Simulation summary

We ran derived from harmonic phonons (r²SCAN+U, with PBEsol+U's Born charges) on the lithium cobalt fluoride Li₃CoF₆ (Pna2₁, orthorhombic) and found that its volumetric specific heat at 298 K from r2SCAN+U harmonic phonons is 3.43 MJ/(m³·K).

We ran PBEsol, at 300 K with vibrations on YZn₂ intermetallic (Imma, orthorhombic) and found that its vibrationally corrected PBEsol equilibrium volume at room temperature is 19.39 Å³ per atom.

When CsCd₄AsS₃ (P3m1, trigonal) is calculated with r²SCAN+rVV10, the formation energy per atom is -0.71 eV atom⁻¹.

Experiment gives MgTe (P63mc) a volume of 32.42 Å³/atom (diffraction). When zinc-blende MgTe is calculated with r²SCAN+rVV10, the average volume per atom is 33.4 Å³ per atom.

We ran DFT (r2SCAN) on Ca₂YPt intermetallic (Cmcm, orthorhombic) and found that its largest atomic magnetic moment is 0.11 μ_B, its saturation magnetisation μ_0M_s is 0.08 T and its absolute spin polarisation at the Fermi level is 39 %.

When the lithium aluminum hydride LiAlH (P4/mmm, tetragonal) is calculated with r²SCAN+rVV10, the formation energy per atom is -0.19 eV atom⁻¹.

We ran DFT (r2SCAN) on TeSe2 (C2) and found that its electron density-of-states effective mass is 0.38 m0, its lightest principal electron mass is 0.14 m0, its heaviest principal electron mass is 0.38 m0, its energy separation to the next conduction band at the CBM is 1.63 eV, its hole density-of-states effective mass is 3.08 m0 and its minimum eigenvalue of the hole effective-mass tensor is 0.22 m0.

When InCl (Cmcm) is calculated with DFT (r2SCAN) (remark: without LO-TO splitting), the highest-frequency Γ mode without LO–TO splitting is 134 cm-1.

When the tantalum platinum antimonide TaPt₆Sb (P2₁/m, monoclinic) is calculated with DFT (r2SCAN), the magnetic moment is 0.00 μ_B/atom.

When CaSb₂Se₂S₂ (R3̄m, rhombohedral) is calculated with r²SCAN+rVV10, the volumetric mass density is 4.70 g cm⁻³, the signed distance to the hull of all other phases (positive above) is 51 meV atom⁻¹ and the crystal binding energy relative to isolated atoms is 3.64 eV atom⁻¹.

We ran PBEsol with the coupling to phonons on Heusler ScPd2Al (Fm-3m) and found that its linear specific heat coefficient is 6.97 mJ/(mol K²).

We ran r²SCAN+rVV10 on Li2TiCl6 (C2/m) and found that its magnetic moment is 0.00 μ_B/atom.